DFT results

At the MACE-MPA-0 (machine-learned potential) level, HfZr2TiO8 (I4/mmm) shows a formation energy of -3.35 eV per atom.
According to DFT (PBEsol), NdNiAl2 (Cmcm) (+2% [001] uniaxial strain, lateral dimensions fixed) (remark: doubtful: the cells may be in different spin or electronic states, so their differences needn't come from the stated change) has an energy relative to the unstrained cell of -5.773 meV/atom.
According to MACE-MPA-0 (machine-learned potential), TiSi3TaC5 (P3m1) has a bulk modulus of 185 GPa.
At the DFT (PBEsol) level, InGaAl5Sb7 (R3m) shows a shear modulus (Hill average) of 27.85 GPa, a Young's modulus (Hill average) of 70.83 GPa, an elastic constant C11 of 93.59 GPa, an elastic constant C12 of 33.06 GPa and an elastic constant C13 of 27.92 GPa.
According to hybrid DFT (HSE06), FeCoSi (Pnma) (biaxially strained by +2.4% in the (010) plane, cell otherwise fixed) has a density of states within about 0.4 eV of the Fermi level of 0.324 states/eV per atom, a spin polarisation near the Fermi level of -37.41 % and a largest spin moment on one atom of 2.912 μB.
According to DFT (r2SCAN), NbMnPtAl (F-43m) (remark: doubtful: the cell is unstable against strain in DFT) has a shear modulus (Hill average) of 21.20 GPa, a Young's modulus (Hill average) of 60.70 GPa, an elastic constant C11 of 147.3 GPa, an elastic constant C12 of 147.0 GPa, an elastic constant C44 of 69.94 GPa and a Poisson's ratio (Hill average) of 0.431.
At the MACE-MPA-0 (machine-learned potential) level, ordered V3Te0.5Se0.5 (P3) shows a volume of 13.9 Å³ per atom.
According to hybrid DFT (HSE06), alpha-TiPd (uniaxial strain ∥ [001]: +1%) has a density of states within about 0.2 eV of the Fermi level of 0.763 states/eV per atom, a mean Fermi velocity of 3.916 10⁵ m/s, an energy relative to the unstrained cell of 0.843 meV/atom and a uniaxial stress, positive in tension of 1.852 GPa.
When BaZrO3 (Pm-3m) is measured, the volume is 14.73 Å³/atom (diffraction). At the DFT (PBEsol) level, cubic BaZrO3 (Pm-3m) shows a volume of 14.6 Å³ per atom.
According to DFT (r2SCAN), HfAl2F8 (C2/m) (ε_biax = -2% in the (010) plane) has a volume of 12.7 Å³ per atom.
At the DFT (PBEsol) level, Mg7Se5Te2 (R3m) shows a hole mass (harmonic mean over directions) of 0.510 m_e.
At the MACE-MPA-0 (machine-learned potential) level, Bi2GeN (P6_3/mmc) (remark: without LO-TO splitting) shows a highest zone-center phonon of 130 cm⁻¹.
At the GLLB-SC level, HfOSe (P4/nmm) (-2.25% biaxial strain in the (110) plane, other dimensions held) shows a calculated smallest direct gap of 1.355 eV.
At the r²SCAN+rVV10 level, Mg2Ge5ZnO8 (P4mm) shows a lattice constant a of 3.733 Å, a density of 4.615 g/cm³, a mean distance to the nearest neighbour of 2.023 Å, a shortest distance from O to its first shell of neighbours of 1.900 Å and a longest distance from O to its first shell of neighbours of 2.123 Å.
According to DFT (PBEsol), Eu2SiN2O2 (P-3m1) (on the lattice of Eu2CN2O2) has a calculated band gap of 0.00 eV.
At the DFT (PBEsol) level, Ta3Sc2S6 (R32) shows a formation energy of -1.39 eV per atom.